First-principles data

crystal & symmetry & system & functional & remark & result & expt. \\
\hline
LaMnSi2 & Cmcm & - & r²SCAN & - & density of states N(E) averaged over approximately E$_{F}$ ± 0.2 eV 0.539 states/eV per atom; spin polarisation of the electronic states near the Fermi level -8.78 %; max. atomic spin moment m$_{s}$ 3.219 Bohr magnetons & ordered moment = 2.07 μB (TbFeSi2 type, for Mn, neutron diffraction) \\
GdN & Fm-3m & - & PBE & - & calculated VBM–CBM gap 0.00 eV & GdN (Fm-3m): band gap = 0.95 eV (film, 95 nm, optical absorption) \\
hexagonal Al$_{5}$Mo & #182 & - & PBEsol & - & heat of formation -0.24 eV/atom & - \\
CaF2-type nickel disilicide & - & (111) face, slab thickness = 18.7 Å & PBEsol & - & workfunction 4.58 eV & NiSi2 (Fm-3m): work function = 5.03 eV \\
monoclinic MoWTe$_{4}$ & #8 & 2D form, layer number N = 1 & PBEsol & doubtful: it includes the strain energy of another functional's geometry & heat of formation -0.12 eV/atom & - \\
YB4 & P4/mbm & (100) surface, 7.0 Å film & PBE & - & workfunction 3.70 eV & YB4 (phase not stated): work function = 3.2 eV (1530 to 1890 K, Richardson value, powder cathode on Ta after conditioning, thermionic emission) \\
distorted antiperovskite Ca$_{3}$NAs & - & (001) face, slab thickness = 6.7 Å & PBEsol & - & mean nearest-neighbour distance 2.409 Å; separation of the film's two opposite outermost atomic planes 5.583 Å; separation of the closest pair of atoms 2.191 Å & - \\
tetragonal ZrHfSr$_{2}$O$_{6}$ & #123 & - & PBE & - & polycrystalline shear modulus in the Voigt-Reuss-Hill approximation 94.58 GPa; modulus of elasticity (Hill average) 236.6 GPa; elastic constant C$_{11}$ 278.1 GPa; elastic constant C$_{12}$ 122.3 GPa; elastic constant C$_{13}$ 73.92 GPa; elastic constant C$_{33}$ 326.8 GPa & - \\